{"compound": "Ru₃WO₈", "space_group": "No. 148", "method": "PBEsol", "average volume per atom [Å³/atom]": 9.6}
{"compound": "ordered Ba₀.₅Sr₀.₅CaSn", "space_group": "No. 31", "method": "PET-OMAD-S (machine-learned potential)", "average volume per atom [Å³/atom]": 35.1}
{"compound": "ordered PbHf₀.₅Ti₀.₅O₃", "space_group": "No. 123", "method": "PBE", "average volume per atom [Å³/atom]": 13.5}
{"compound": "ZrTi₂PbS₆", "space_group": "No. 123", "method": "SevenNet-0 (machine-learned potential)", "remark": "doubtful: it relaxed to a cell whose proportions differ from the given one's by over 8%", "average volume per atom [Å³/atom]": 19.9}
{"compound": "Ti4C3N", "space_group": "R-3m", "system": "+1.5% biaxial strain in the (0001) plane", "method": "MACE-MPA-0 (machine-learned potential)", "average volume per atom [Å³/atom]": 10.2}
{"compound": "Na3AuO", "space_group": "Pm-3m", "method": "PW91", "average volume per atom [Å³/atom]": 19.6}
{"compound": "BaGeCl₄", "space_group": "No. 129", "method": "rev-vdW-DF2", "average volume per atom [Å³/atom]": 26.7}
{"compound": "wurtzite AlSb", "observed": "AlSb (F-43m): volume = 28.86 Å³/atom (diffraction)", "method": "PET-OMat-S (machine-learned potential)", "average volume per atom [Å³/atom]": 30.2}
{"compound": "YScInN3", "space_group": "I4mm", "method": "r²SCAN", "average volume per atom [Å³/atom]": 13.0}
{"compound": "ZrW₉", "space_group": "No. 187", "method": "PBEsol", "average volume per atom [Å³/atom]": 16.5}
{"compound": "Cu₃AsSe₃S", "space_group": "No. 160", "method": "PET-OMat-S (machine-learned potential)", "average volume per atom [Å³/atom]": 20.5}
{"compound": "In₂TeO", "space_group": "No. 46", "system": "1 GPa", "method": "SevenNet-0 (machine-learned potential)", "average volume per atom [Å³/atom]": 28.3}
{"compound": "MoTiB₄", "space_group": "No. 47", "method": "PBEsol", "average volume per atom [Å³/atom]": 8.5}
{"compound": "Tl₃AsS₃", "space_group": "No. 160", "system": "ε_biax = +2% in the (11-20) plane", "observed": "unstrained Tl3AsS3 (R3m): volume = 26.41 Å³/atom (diffraction)", "method": "PET-OMat-S (machine-learned potential)", "average volume per atom [Å³/atom]": 29.9}
{"compound": "Si4Ge3C", "space_group": "P-43m", "system": "+2% biaxial strain in the (111) plane", "method": "GFN1-xTB (tight binding)", "average volume per atom [Å³/atom]": 20.0}
{"compound": "AlGaO₃", "space_group": "No. 146", "system": "ε_biax = +2.25% in the (0001) plane", "method": "PET-OMat-S (machine-learned potential)", "average volume per atom [Å³/atom]": 10.2}